A15 V3Pd in Pm-3n, Ti substituting for Pd, 1 in 8 by r2SCAN+SOC -> density of states within about 0.4 eV of the Fermi level 1.143 states/eV per atom
VPt3 in Pm-3m, no. 221 by r2SCAN meta-GGA -> net moment 0.33 μB per atom [measured: saturation moment per atom = 0.025 μB (4.2 K, high-field magnetization to 150 kOe)]
Ti4Ru2NiAl9 in P4mm, no. 99 by optB88-vdW -> density of states within about 0.4 eV of the Fermi level 0.689 states/eV per atom
shandite Co3Sn2Se2, neutral Co-site vacancy (V_{Co}), 28-atom supercell, elemental reference states by HSE06 hybrid DFT (remark: doubtful: it includes the strain energy of another functional's geometry) -> defect formation energy 0.43 eV
CuHg2BS4 in C2, no. 5 by HSE06 hybrid DFT -> calculated band gap 1.27 eV
LaPt2Ni3 in P6/mmm by r2SCAN+rVV10 -> net moment 0.31 μB per atom
ZrRuIn, film, in (010) orientation,, approximately 12 Å in thickness, {001}-oriented in the parent tetragonal frame, gallium in place of the outermost indium by DFT (PBEsol) -> density of states within about 0.2 eV of the Fermi level 0.820 states/eV per atom
α-MnMoO4 in C2/m by DD-r2SCANH (remark: not the ground state) -> calculated widest gap near the Fermi level 3.667 eV, calculated gap between filled and empty levels 3.667 eV, largest spin moment on one atom 4.364 μB
Ir5Rh4 in Immm, no. 71 by r2SCAN+D3(BJ)-ATM+SOC -> density of states within about 0.2 eV of the Fermi level 0.999 states/eV per atom
Al5GaN5P in R3, no. 146 by HSE06 hybrid DFT -> calculated band gap 3.50 eV
LN-type ZnTiO3, Mg-on-Zn substitution (Mg_{Zn}), 1 in every 8 substituted by r2SCAN meta-GGA -> lattice constant a 5.081 Å, lattice constant c 13.75 Å, mean distance from the doped site to its 6 nearest neighbours 2.088 Å, change in volume per atom -0.064 %
Sr2MnO3F in P4/nmm, no. 129, (100) surface, 9.5 Å thick by HSE06 hybrid DFT (remark: not the ground state) -> net moment 0.57 μB per atom
Ca2MgAu in P4/mmm, neutral Ca-on-Mg antisite, 32-atom cell, from the pure elements by DFT (PBEsol) -> defect formation energy 0.32 eV
La2Ni2Ga in C2/c, no. 15, (100) surface, 13.6 Å thick by r2SCAN meta-GGA -> density of states within about 0.2 eV of the Fermi level 0.640 states/eV per atom
ZrRu3C in Pm-3m, Ti substituting for Zr, 1 in 8 by OFR2 (remark: doubtful: it includes the strain energy of another functional's geometry) -> substitution energy 0.64 eV
MgCo2P2 in I4/mmm, no. 139, Ca-on-Mg substitution (Ca_{Mg}), 1 in every 5 substituted by DFT (PBEsol) -> density of states within about 0.4 eV of the Fermi level 0.609 states/eV per atom
BaAg4Sb2 in P42/mnm, no. 136, (100) surface, 4.2 Å thick by MACE-MPA-0 (machine-learned potential) -> surface energy 0.57 J/m²
Heusler NbCo2Al in Fm-3m, no. 225 by HSE06 hybrid DFT -> net moment 0.50 μB per atom [measured: saturation moment per atom = 0.338 μB (at 4.2 or 5 K)]
HfPd9Sn2 in P4/mmm, no. 123, Bi-on-Sn substitution (Bi_{Sn}), 1 in every 4 substituted by mBEEF -> density of states within about 0.4 eV of the Fermi level 0.263 states/eV per atom
MgS2 in R-3m, no. 166, (11-20) surface, 7.9 Å thick by PET-OMAD-S (machine-learned potential) -> surface energy 0.63 J/m²
Ag2TeS3 in Cc by DD-RSH-CAM (remark: doubtful: the step to a band edge, which was taken from another method's bands, may not hold here) -> calculated widest gap near the Fermi level 2.798 eV, calculated gap between filled and empty levels 2.798 eV
Mg3IrCu in Cmcm, (100) surface, 6.7 Å film by r2SCAN meta-GGA (remark: doubtful: the cell's symmetry or starting geometry may have kept it from a lower structure) -> density of states within about 0.2 eV of the Fermi level 0.442 states/eV per atom
Ti2VCN2 in I4/mmm, no. 139 by r2SCAN+rVV10 -> density of states within about 0.4 eV of the Fermi level 0.406 states/eV per atom
Tl2MnSnTe4 in I-42m, no. 121, neutral Te-on-Sn antisite defect (Te_{Sn}), 32-atom supercell by N12 (remark: not the ground state) -> net spin moment of the cell 20 μB, largest spin moment on one atom 4.095 μB
CuIn2Sb2 in P21/c, no. 14, (001) surface, 11.2 Å thick by HISS+SOC -> calculated band gap 0.00 eV
Ga3NPAs in Cm by HSE06 hybrid DFT -> density of states within about 0.4 eV of the Fermi level 0.008 states/eV per atom
BaSrSiO4 in P21/m, neutral Sr interstitial, 56-atom cell, from the pure elements by MACE-MPA-0+D3(BJ) (machine-learned potential) -> defect formation energy 0.08 eV
Sc2SiSe in Cmcm, no. 63, (110) surface, 7.6 Å thick by DFT-LDA (remark: doubtful: it includes the strain energy of another functional's geometry) -> surface energy 1.70 J/m²
CuZrBr6 in C2, no. 5, neutral interstitial H (H_{i}), 32-atom supercell, elemental reference states by rVV10 -> defect formation energy -0.10 eV
Sn2PtS6 in C2/m, no. 12, nanosheet, 1 layer thick by SevenNet-0+D3(BJ) (machine-learned potential) -> cleavage energy 0.39 J/m²
Ag2SnSSe2 in Cmc21 by PET-MAD-S 1.6 (machine-learned potential) -> energy of formation -0.29 eV per atom
NbMnIrAl in F-43m, no. 216, (110) surface, 8.6 Å thick by DFT (PBEsol) -> surface energy 2.52 J/m²